Calculated properties

Experimentally, LiC2HO2 (P-1) has a volume of 9.79 Å³/atom (120 K, diffraction). Calculations on LiC2HO2 [P-1] with HSE yield a cell volume per atom of 10.0 Å^3/atom. With GGA-PBEsol, we obtain for zinc at the ruthenium position (Zn_Ru) in Ca2Ru2O7 [I41/amd] (substituted fraction x = 1/8) a N(E) within ~0.4 eV of E_F of 0.689 states/eV per atom. Experiment gives LiTaO3 (R3c) a band gap of 4.5 eV (UV absorption edge). With LC-ωPBE, we obtain for ferroelectric LiTaO3 a calculated max. energy gap near E_F of 10.92 eV and a calculated energy separation between the highest filled and lowest empty states of 10.92 eV. With HSE, we obtain for a (010)-oriented surface of PtAuAg2 [C2/m] (slab thickness = 5.6 Å) a N(E) within ~0.2 eV of E_F of 0.201 states/eV per atom. Calculations on Sc3RhNi2Ge3 [Amm2] with GGA-PBEsol yield a cell volume per atom of 15.4 Å^3/atom. Calculations on TiMnFePt [F-43m] with LDA yield a net magnetization of 1.22 μB per atom. With MS-PBEl, we obtain for MnRu5 [Amm2] (remark: doubtful: it includes the strain energy of another functional's geometry) a ΔH_f of 0.05 eV per atom. With LDA, we obtain for selenium at the nitrogen position (Se_N) in Ti2N [P-3m1] (substituted fraction x = 1/9) a N(E) within ~0.4 eV of E_F of 0.786 states/eV per atom. With HSE, we obtain for AlGa3NPAs2 [Cm] a calculated E_g of 1.15 eV. Calculations on a (10-11)-oriented surface of PdAu2 [R-3m] (slab thickness = 8.6 Å) with r²SCAN (remark: doubtful) yield a N(E) within ~0.2 eV of E_F of 0.432 states/eV per atom. With HSE, we obtain for Sc10Sn3Sb3 [P-62m] a N(E) within ~0.4 eV of E_F of 0.575 states/eV per atom. With r²SCAN, we obtain for the (110) surface of Rh4Pt [I4/m] (8.5 Å film) a N(E) within ~0.2 eV of E_F of 1.612 states/eV per atom.